First-principles data

NiWO₄ (P2/c) (using the r2SCAN+U-optimized structure) was studied in PBE0, where its computed least direct gap equals 4.88 eV. Measurements on NiWO4 (P2/c) find a smallest direct gap of 3.0 eV (nanostructure, UV-Vis-NIR absorbance).
LiZnN (F4̄3m) was studied in r²SCAN+D4, where its computed least direct gap equals 1.11 eV. As measured, it has a band gap of 1.91 eV (at an unstated temperature).